DFT results

Measurements on unstrained V2O5 (orthorhombic Pmmn) find an optical gap of 2.08 eV (powder, 300 K, UV-vis diffuse reflectance).
Task: estimate the MS-PBEl result for β-V2O5 (space group P21/m) (+2% biaxial strain in the (001) plane, other dimensions held).
Answer: calculated band gap 1.65 eV

Q: What does PET-OMat-S (machine-learned potential) give for MnNi5Ga4 (space group P4/mmm)?
A: The formation energy is -0.30 eV per atom.

Task: estimate the MACE-MPA-0 (machine-learned potential) result for In2Al2NAs3 (space group Pmm2) (-1% uniaxial strain along [001]).
Answer: volume 22.2 Å³ per atom

Task: estimate the r2SCAN+rVV10 result for Hf3SnSe7Te (space group P3m1) ((0001) biaxial strain, ε = +2.4%).
Answer: energy relative to the unstrained cell 11.57 meV/atom and mean in-plane stress, positive in tension 2.877 GPa

Task: estimate the rSCAN result for Sr2Pd4As3Pb (space group P-4m2) (-2.25% biaxial strain in the (110) plane).
Answer: density of states within about 0.2 eV of the Fermi level 0.514 states/eV per atom

Q: What does r2SCAN meta-GGA give for MoCr2Ge (space group Ama2) (at 6 GPa)?
A: The lattice constant a is 4.624 Å, the lattice constant b is 6.608 Å, the lattice constant c is 6.620 Å, the density is 8.952 g/cm³, the mean distance to the nearest neighbour is 2.376 Å and the shortest distance from Cr to its first shell of neighbours is 2.312 Å.

Task: estimate the r2SCAN+D3(BJ) result for VHfSe3Te (space group Pm).
Answer: magnetic moment 0.22 μB per atom

Task: estimate the MS2 result for BiGaTeO6 (space group P312) (remark: doubtful: it includes the strain energy of another functional's geometry).
Answer: formation energy -1.44 eV per atom

Task: estimate the PBEsol+DMFT result for the vanadium telluride VTe (space group Cmcm) ((001) biaxial strain, ε = +2%).
Answer: largest lasting moment of a d shell in the paramagnet 2.474 μB and largest instantaneous moment of a d shell 2.820 μB

When unstrained URhAl (P-62m) is measured, the band gap is 0 eV (a metal, no gap).
Q: What does HSE06 hybrid DFT give for URhAl (space group P-62m) (+2.25% uniaxial strain along [0001], other dimensions held)?
A: The calculated band gap is 0.00 eV.

In the lab, unstrained C7H5Br2NO2 (P-1) shows a volume of 12.35 Å³/atom (293 K, diffraction).
Task: estimate the rVV10 result for C7H5Br2NO2 (space group P-1) (+1.5% uniaxial strain along [001]).
Answer: volume 12.0 Å³ per atom

Q: What does DFT (PBEsol) give for Mg4La4Li3CdIn4 (space group P-43m)?
A: The formation energy is -0.34 eV per atom.

Task: estimate the HSE06 hybrid DFT result for the sodium copper manganese selenide NaCuMnSe2 (space group Cm) ((001) biaxial strain, ε = +1.6%).
Answer: calculated band gap 1.79 eV

Task: estimate the TM result for Au2InSb (space group P-1).
Answer: calculated band gap 0.00 eV

Q: What does Stillinger-Weber (force field) give for Cd3Zn2Se3Te2 (space group Cm) (-2.25% strain along the [100] axis, no transverse cell relaxation)?
A: The energy relative to the unstrained cell is 4.440 meV/atom and the uniaxial stress, positive in tension is -2.308 GPa.

Q: What does rev-vdW-DF2 give for TeAsI (space group P3m1) (remark: without LO-TO splitting)?
A: The highest zone-center phonon is 208 cm⁻¹.

Q: What does MS-PBEl give for the aluminum indium phosphide Al7InP8 (space group P-3m1)?
A: The reflectance at 589 nm is 48.66 %, the refractive index at 589 nm is 5.115, the extinction coefficient at 589 nm is 1.567, the refractive index at 193 nm is 1.206 and the extinction coefficient at 193 nm is 3.108.

Task: estimate the PET-OMat-S (machine-learned potential) result for Pb4CdS3Se2 (space group I4/mmm).
Answer: volume 27.4 Å³ per atom

Q: What does PET-MAD-S 1.6 (machine-learned potential) give for the cadmium copper zinc oxide CdCuZn2O4 (space group P2/m) (under an applied pressure of 8 GPa)?
A: The volume is 10.1 Å³ per atom.

Task: estimate the r2SCAN meta-GGA result for the barium magnesium copper phosphide BaMgCu2P2 (space group P-3m1) ((10-10) biaxial strain, ε = -3%).
Answer: lattice constant c 7.593 Å, density 5.392 g/cm³, mean distance to the nearest neighbour 2.540 Å, shortest distance from Cu to its first shell of neighbours 2.349 Å, longest distance from Cu to its first shell of neighbours 2.397 Å and strain normal to the (10-10) plane 2.430 %

Task: estimate the PET-OMAD-S (machine-learned potential) result for the niobium selenide Nb5Se4 (space group I4/m) (-0.75% strain applied along the [100] axis).
Answer: volume 18.3 Å³ per atom

Task: estimate the DFT (PBEsol) result for Y4Sb3Bi (space group Cmmm).
Answer: volume 28.9 Å³ per atom

Task: estimate the vdW-DF-C09 result for Zr2Cr2CN3 (space group Imm2) (ferromagnetic (001) planes stacked antiferromagnetically).
Answer: density of states within about 0.4 eV of the Fermi level 0.529 states/eV per atom and largest spin moment on one atom 0.485 μB

Task: estimate the DFT (PBEsol) result for Zn3Mg2S4Se (space group I-4m2).
Answer: volume 21.1 Å³ per atom